First-principles data

[LDA] Sc2AsPO8 [I-4m2], neutral As-on-Sc antisite (site 2 of 2), 36-atom cell: calculated largest spacing between adjacent energy levels near the Fermi level = 3.118 eV, calculated occupied-unoccupied gap = 3.118 eV
[PBEsol0] TiGeO4 [Cmmm, no. 65], Pd incorporated on the Ge sublattice, 1 of 4 replaced: calculated largest spacing between adjacent energy levels near the Fermi level = 3.131 eV, calculated occupied-unoccupied gap = 3.131 eV
[rSCAN] chalcopyrite CuGaS2: calculated largest spacing between adjacent energy levels near the Fermi level = 1.135 eV, calculated occupied-unoccupied gap = 1.135 eV; vs experiment: band gap = 2.43 eV
[r2SCAN] GeSi6 [Cm], As substituting for Ge (site 2 of 2), 1 in 6 (remark: doubtful: the k-points may have missed a band edge, or a crossing of bands): calculated largest spacing between adjacent energy levels near the Fermi level = 0.752 eV, calculated occupied-unoccupied gap = 0.000 eV
[PBE] GaAl3P2As2 [P1], neutral P-on-As antisite (next to 2 Al and 2 Ga), 32-atom cell: calculated largest spacing between adjacent energy levels near the Fermi level = 1.480 eV, calculated occupied-unoccupied gap = 1.480 eV
[HSE06+D3(BJ)] Al2TaNbN4O2 [P1, no. 1], neutral Al-site vacancy (site 1 of 2), 30-atom simulation cell: calculated largest spacing between adjacent energy levels near the Fermi level = 1.771 eV, calculated occupied-unoccupied gap = 0.571 eV, net spin magnetisation per cell = 3 Bohr magnetons, maximum atom-resolved spin moment = 0.576 Bohr magnetons
[HSE06] Sr2NiTeO6 [I4/m, no. 87], Ca incorporated on the Sr sublattice, 1 of 10 replaced (remark: not the ground state): calculated largest spacing between adjacent energy levels near the Fermi level = 3.709 eV, calculated occupied-unoccupied gap = 3.709 eV, net spin magnetisation per cell = 10 Bohr magnetons, maximum atom-resolved spin moment = 1.730 Bohr magnetons; vs experiment: undoped Sr2NiTeO6 (C2/m): band gap = 3.71 eV (powder, 298 K, diffuse reflectance)
[PBEsol+D3(BJ)] CdZn3SSe3 [R3m, no. 160]: calculated largest spacing between adjacent energy levels near the Fermi level = 1.271 eV, calculated occupied-unoccupied gap = 1.271 eV
[PBE0] ZrO2 [Pca21], neutral Zr vacancy, 24-atom cell: calculated largest spacing between adjacent energy levels near the Fermi level = 2.531 eV, calculated occupied-unoccupied gap = 1.879 eV, net spin magnetisation per cell = 4 Bohr magnetons, maximum atom-resolved spin moment = 0.877 Bohr magnetons; vs experiment: ZrO2 (phase not stated): band gap = 5.8 eV (gate oxide)
[PBEsol] Ta2NbVO10 [Pm, no. 6], N incorporated on the O sublattice (site 9 of 10), N doping level: 10%: calculated largest spacing between adjacent energy levels near the Fermi level = 1.053 eV, calculated occupied-unoccupied gap = 0.000 eV
[LDA] WMo3Te8 [Pmm2, no. 25]: calculated largest spacing between adjacent energy levels near the Fermi level = 0.713 eV, calculated occupied-unoccupied gap = 0.713 eV
[revPBE+D3(BJ)] Na2GeO3 [Cmc21, no. 36], Sb incorporated on the Ge sublattice, 1 of 6 replaced: calculated largest spacing between adjacent energy levels near the Fermi level = 1.839 eV, calculated occupied-unoccupied gap = 0.258 eV